Simulation summary

KAlGeO4 [P31c]
functional: PBEsol
remark: doubtful
harmonic average of the effective mass of holes over crystal directions: 2.199 m0

Na$_2$La$_2$Si$_3$O$_{10}$ [I4/mmm, No. 139]
functional: r2SCAN+D3(BJ)
harmonic average of the effective mass of holes over crystal directions: 1.282 m0

HfSi$_2$O$_6$ [C222, No. 21], +3% [001]/[100] shear strain
functional: PBE
remark: doubtful
harmonic average of the effective mass of holes over crystal directions: 2.857 m0

hexagonal tungsten disulfide
functional: r2SCAN+rVV10
harmonic average of the effective mass of holes over crystal directions: 0.661 m0
measured: WS2 (single-layer 2H, P63/mmc): hole mass 0.45 m_e (monolayer, doped, 85 K, ARPES)

HfTiS4, sheet, on the lattice of HfTiSe4
functional: PBEsol
harmonic average of the effective mass of holes over crystal directions: 0.194 m0

Cs2PdBr4 [P4/mmm]
functional: PBEsol
remark: doubtful
harmonic average of the effective mass of holes over crystal directions: 3.233 m0

HgZnSiTe4 [I-4]
functional: MS2
remark: doubtful
harmonic average of the effective mass of holes over crystal directions: 0.253 m0

InGa3Al2N6 [Cm], +2% biaxial strain in the (001) plane, other dimensions held
functional: r2SCAN
remark: doubtful
harmonic average of the effective mass of holes over crystal directions: 0.621 m0

AgCu$_7$O$_4$ [C2/m, No. 12], +4.5% equibiaxial strain in (001)
functional: PBEsol
harmonic average of the effective mass of holes over crystal directions: 1.002 m0
E$_{strained}$ − E$_{unstrained}$: 6.818 meV atom⁻¹
mean biaxial stress (tension positive): 1.912 GPa

B1 lithium chloride, +0.8% equibiaxial strain in (110)
functional: PBE
remark: doubtful
harmonic average of the effective mass of holes over crystal directions: 1.182 m0

ordered Cd$_{0.25}$Zn$_{0.75}$O [Amm2, No. 38]
functional: vdW-DF2
harmonic average of the effective mass of holes over crystal directions: 0.264 m0

KCuO [P4/mmm]
functional: LDA
remark: doubtful
harmonic average of the effective mass of holes over crystal directions: 1.621 m0